Simulation summary

Ca₂Be₃N₃F [Cmce, no. 64], temperature: 300, grain: 20 by r²SCAN -> κL,c(300 K) from DFT (r2SCAN) + phonon BTE 9.83 W/mK
CrF₂ [Pnma, no. 62] by r2SCAN+U -> ρ_calc 3.45 g/cm^3, decomposition energy ΔEd (compound minus competing phases) 87 meV atom⁻¹ [observed: CrF2 (monoclinic, P21/c): density 3.79 g/cm³]
half-Heusler LiAlGe, (311) facet by r²SCAN -> surface formation energy 1.10 J m⁻²
BaCa₂Sn₃Te₃O₁₈ [P312, no. 149], temperature: 300 by Boltzmann equation in PET-MAD, on a structure that the potential relaxed and DFT didn't -> coherence fraction κC/κL at room temperature (MLIP, BTE) 3.82 %, four-phonon scattering fraction for heat-carrying phonons at room temperature (BTE, MLIP) 3.7 %, MLIP-BTE mean free path Λ50 at 50% thermal conductivity accumulation at room temperature 36.3 nm, BTE-calculated a-axis lattice thermal conductivity κL at room temperature using a machine learning potential (MLP) 8.19 W/mK, MLIP-based phonon thermal conductivity in the b direction at room temperature from Boltzmann transport theory 8.19 W/mK, phonon thermal conductivity along the c axis at room temperature from the BTE with an ML potential 2.30 W/mK
Y2PSe [P4/mmm] by r2SCAN+rVV10 -> bulk modulus B0 92 GPa
FeNbO₄ [Pmmn, no. 59] by r2SCAN+U -> V/N 11.1 Å3/atom [observed: FeNbO4 (P2/c): volume 10.82 Å³/atom (diffraction)]
Fe₇Co₂ [P3̄m1, no. 164], (011̄3) facet by r²SCAN -> workfunction 4.90 eV
Cu₃Au₃Nb₂Se₈ [P222, no. 16] by r2SCAN's bands fitted to HSE06's (with spin-orbit coupling) -> electronic band gap used (HSE06 hybrid functional, spin-orbit effects included) 1.74 eV
TlLa2NbW2O12 [C2/c] by r²SCAN -> computed energy gap 3.43 eV
TlCuSe₄ [P2₁/c, no. 14] by r2SCAN+rVV10 -> V/N 24.7 Å3/atom
NiRuAl2 [P4/mmm] by GGA-PBEsol -> 300 K nanowire resistivity for a square cross section 8 nm on a side 22.4 μΩ cm
PbBiZrNbO₇ [P4₁, no. 76] by r2SCANh -> formation enthalpy -2.48 eV/atom